Calculated properties

We ran LAK on HfO₂ in C2/m (remark: doubtful) and found that its hole mass (harmonic mean over directions) is 4.755 m_e.

When a two-dimensional structure of CrFeBr₆ (biaxially strained in plane by +1.6%) is calculated with revPBE (remark: not the ground state), the largest spin moment on one atom is 3.807 μB.

When a sheet of In4TeSSe2 is calculated with PBE+D4 (remark: doubtful), the electron affinity is 4.41 eV.

We ran DFT (PBEsol) on Fe₅CoPtNi in P4/mmm (ε = +1.6% along [010], all other strain components zero) and found that its magnetic moment is 1.94 μB/atom.

When WMoN₂ in P3m1 (ε_[112̄0] = +1.2%, uniaxial) is calculated with PET-OMAD-S (machine-learned potential), the energy relative to the unstrained cell is 1.783 meV/atom and the uniaxial stress, positive in tension is 4.816 GPa.

When NbSn₂ in Fddd is calculated with DFT (PBE), the theoretical band gap is 0.00 eV. In the lab, NbSn2 (Fddd) shows a band gap of 0 eV (a metal, no gap).

When YGaAlN3 in P3m1 is calculated with DFT (PBE), the density is 5.733 g/cm³, the mean distance to the nearest neighbour is 2.183 Å, the lattice constant a is 3.164 Å, the lattice constant c is 7.603 Å and the mean distance from the Ga site to its 6 nearest neighbours is 2.195 Å.

We ran DFT (PBE) on HfZrO₄ in Pc (ε_[100] = -0.5%, uniaxial) and found that its lattice constant a is 5.150 Å, its lattice constant b is 5.237 Å, its lattice constant c is 5.366 Å, its density is 7.765 g/cm³, its mean distance to the nearest neighbour is 2.089 Å and its shortest distance from Zr to its first shell of neighbours is 2.052 Å.

We ran HSE03 on FeCr2O4 in Fd-3m and found that its theoretical band gap is 0.00 eV. When FeCr2O4 (Fddd) is measured, the band gap is 2.5 eV (single crystal, 10 K, optical conductivity onset from reflectivity).

We ran r2SCAN meta-GGA on Zn₅S₄Se in I4̄m2 (+2.4% (001) biaxial strain) and found that its lattice constant a is 3.943 Å, its lattice constant c is 26.40 Å, its density is 4.321 g/cm³, its mean distance to the nearest neighbour is 2.365 Å, its shortest distance from Se to its first shell of neighbours is 2.439 Å and its longest distance from Se to its first shell of neighbours is 2.439 Å.

We ran DFT (PBEsol) on TiOF in R3̄m and found that its magnetic moment is 0.33 μB/atom.

When HgBe₃S₂Se₂ in Pmm2 is calculated with PET-MAD-S 1.6+D3(BJ) (machine-learned potential), the bulk modulus is 78 GPa.

When cubic CaHfO₃ (at p = 12 GPa) is calculated with r2SCAN meta-GGA, the volume is 12.7 Å³/atom.

We ran r2SCAN meta-GGA on GaAl₂AsSb₂ in Imm2 and found that its lowest optical phonon at the zone centre (negative if imaginary) is 70.04 cm⁻¹.

We ran SCAN on Ga₂AsBi in P4̄m2 (at p = 2 GPa) and found that its theoretical band gap is 0.00 eV.

We ran DFT (PBEsol) on InAlSb₂ in R3m and found that its elastic constant C33 is 90.60 GPa, its elastic constant C44 is 21.63 GPa, its Poisson's ratio (Hill average) is 0.281, its Vickers hardness (empirical estimate) is 3.697 GPa, its longitudinal speed of sound in a polycrystal is 4.004 km/s and its transverse speed of sound in a polycrystal is 2.209 km/s.

When SmZnSi in P4/nmm (-4.5% uniaxial strain along [100]) is calculated with DFT (PBE), the magnetic moment is 2.01 μB/atom.

We ran DFT-LDA on a two-dimensional structure of TaTe₂ and found that its lowest optical phonon at the zone centre (negative if imaginary) is 95.15 cm⁻¹.

When Cu2InScO4 in C2/m is calculated with DFT (PBEsol), the formation energy is -1.78 eV/atom.

We ran PBEsol+U on VO in R-3m (-0.5% uniaxial strain along [0001]) and found that its largest spin moment on one atom is 2.527 μB.

When TaSiC₂ in P6₃mc (ε_[11̄00] = -2.25%, uniaxial) is calculated with DFT (PBEsol), the density of states within about 0.2 eV of the Fermi level is 0.370 states/eV per atom, the energy relative to the unstrained cell is 6.547 meV/atom and the uniaxial stress, positive in tension is -7.553 GPa.

We ran WC on BaNi₂PAs in P4mm (ferromagnetically ordered) and found that its largest spin moment on one atom is 0.224 μB.

We ran HSE06@PBE on In₃GaSe₂S₂ in P3m1 (-3% (0001) biaxial strain) and found that its theoretical band gap is 1.83 eV.

When Al3As2Sb in Cm (+1% biaxial strain in the (001) plane) is calculated with HSE06@PBE, the theoretical band gap is 1.73 eV.